Compound; Space group; Case; expt.; Functional; Remark; Result
BaCoSn3; I4mm, tetragonal; -; -; PBEsol+SOC; -; density of states within about 0.2 eV of the Fermi energy 0.531 states/eV per atom
Cd2NiC10N4O8H14Cl4; P-1, triclinic; -; -; PBEsol+SOC; -; "maximum spin magnetic moment on a single atom 1.557 μB; largest magnitude of the atomic orbital moment μL 0.125 μB"
Sc3Pd2Al4; P-6; -; -; GGA-PBEsol; -; bulk modulus B0 106 GPa
Ba3Ag3Cd2InGe6; F222, orthorhombic; +3.38% shear strain between [010] and [100]; -; LDA; -; density of states within about 0.4 eV of the Fermi energy 0.273 states/eV per atom
Sc2Ni2Ge3; Cmcm, orthorhombic; -; -; GGA-PBEsol; -; lowest optical phonon frequency at Γ (imaginary shown as negative) 67.96 cm⁻¹
Cs2ScI5; P4/mmm, tetragonal; -; -; PET-OMAD-S (machine-learned potential); -; "GH 3.86 GPa; aggregate Young's modulus Y (VRH) 10.15 GPa; stiffness matrix element C11 18.37 GPa; stiffness matrix element C12 1.28 GPa; stiffness matrix element C13 3.34 GPa; stiffness matrix element C33 33.71 GPa"
ZrTeHI; R3m, rhombohedral; -; -; HSE06+D3(BJ); -; volume per atom 21.1 Å³/atom
Li2LaYS4; I-4m2, tetragonal; -; -; revTPSS; doubtful: it includes the strain energy of another functional's geometry; formation enthalpy -1.90 eV atom⁻¹
CuPtF6; P-31c, trigonal; -; CuPtF6 (P-1): volume 12.28 Å³/atom (diffraction); r²SCAN; -; volume per atom 11.9 Å³/atom
CmO2; Fm-3m, cubic; -; -; r²SCAN; -; "Poisson's ratio (Voigt–Reuss–Hill average) 0.353; polycrystalline longitudinal sound velocity 4.633 km/s; vt (polycrystal) 2.207 km/s; elastic-constant Debye temperature TD 312.8 K"
PuIr3B2; P6/mmm, hexagonal; +2.4% biaxial strain in the (0001) plane; -; LDA; -; "density of states within about 0.2 eV of the Fermi energy 1.149 states/eV per atom; spin polarisation near the Fermi level 90.79 %; maximum spin magnetic moment on a single atom 4.744 μB; strain energy 20.94 meV/atom; average in-plane normal stress (+ tensile, − compressive) 10.77 GPa"
NaAlS2; P-3m1, trigonal; -; -; GGA-PBEsol; -; "stiffness matrix element C33 117.6 GPa; stiffness matrix element C44 28.95 GPa; Poisson's ratio (Voigt–Reuss–Hill average) 0.241; polycrystalline longitudinal sound velocity 6.612 km/s; vt (polycrystal) 3.860 km/s; elastic-constant Debye temperature TD 487.8 K"